| Compound | Symmetry | Case | Method | Mean atomic volume [Å³/atom] | lab value |
|---|---|---|---|---|---|
| LiH | Fm-3m | -0.8% uniaxial strain along [111] | PET-OMAD-S (machine-learned potential) | 8 | unstrained LiH (Fm-3m): volume = 8.45 Å³/atom (diffraction) |
| Sr3Ti2SnO9 | P4/mmm | - | DFT-PBE | 13 | - |
| GeBi2S2Te2 | R3m | pressurized to 1.5 GPa | DFT (LDA) | 26 | - |
| RuMo2Al | Fm-3m | - | DFT-PBE | 15 | - |
| TiMo3Fe8 | P3m1 | -0.5% uniaxial strain along [0001] | PET-OMat-S (machine-learned potential) | 12 | - |
| ordered GaP0.25As0.5Sb0.25 | R3m | biaxially strained by +3% in the (0001) plane | PET-OMAD-S (machine-learned potential) | 24 | - |
| HfWO5 | I4mm | pressurized to 4 GPa | PET-OMAD-S (machine-learned potential) | 19 | - |
| CoNiGeSi | P2_1 | +1.2% strain applied along the [010] axis | DFT (LDA) | 11 | - |
| Pb2SnTiO6 | R3m | - | SevenNet-l3i5 (machine-learned potential) | 14 | - |
| Li3NiC4 | Immm | - | PET-OMat-S (machine-learned potential) | 10 | - |
| Cd3Se2Te | P63mc | - | PET-OMat-S (machine-learned potential) | 32 | - |
| Y3CH5 | P-62m | - | DFT-PBEsol | 12 | - |
| AgGaO2 | R3m | - | DFT-PBEsol | 13 | AgGaO2 (Pna21): volume = 13.59 Å³/atom (293 K, diffraction) |
| NiAl7 | Cmmm | - | DFT-PBE | 15 | - |
| InGaAl4N6 | Cm | - | DFT-PBEsol | 11 | - |
| GeSi2O6 | C2 | -1.6% strain applied along the [001] axis | DFT-PBEsol | 13 | - |
| ScCo4Si | P-6m2 | biaxially strained by +2.4% in the (0001) plane | PET-OMat-S (machine-learned potential) | 13 | - |
| ordered Mg0.5Hg0.5Se | R3m | - | DFT-PBE | 29 | - |
| 2H-WSe2 | P63/mmc | +3% biaxial strain in the (0001) plane | PBE+D3(BJ) | 21 | unstrained WSe2 (P63/mmc): volume = 20.26 Å³/atom (diffraction) |
| T′-La2CuO4 | I4/mmm | +1% strain applied along the [100] axis | PBE+D3 | 15 | unstrained La2CuO4 (Cmce): volume = 13.63 Å³/atom (diffraction) |
| Fe4Co | Fmmm | +1% strain applied along the [010] axis | MACE-MPA-0 (machine-learned potential) | 12 | - |
| Ga3AlAs4 | Cm | - | DFT-PBEsol | 23 | - |
| α-Ge3N4 | - | - | AM05 | 13 | - |
| ZnLaScO4 | I4mm | - | DFT-PBEsol | 12 | - |
| Pt2GaBi | Pmmn | biaxially strained by -2% in the (001) plane | rev-vdW-DF2 | 20 | - |
| Sn3SSe5 | R3 | biaxially strained by +1.5% in the (0001) plane | PBE+D3(BJ) | 25 | - |
| tetragonal SnF2 | - | +3% strain applied along the [001] axis | PET-OMat-S (machine-learned potential) | 20 | unstrained SnF2 (P212121): volume = 18.11 Å³/atom (diffraction) |
| MoReS2Te2 | P3m1 | -1.6% strain applied along the [0001] axis | PBE+D3(BJ) | 20 | - |
| In3Li5O4 | C2/m | - | DFT-PBEsol | 13 | - |
| SnIn | C2/m | - | DFT-PBEsol | 26 | - |
| GaBNSb | P-6m2 | - | r2SCAN+D4 | 19 | - |
| La2MnFeO6 | R-3 | - | PET-OMat-S (machine-learned potential) | 12 | - |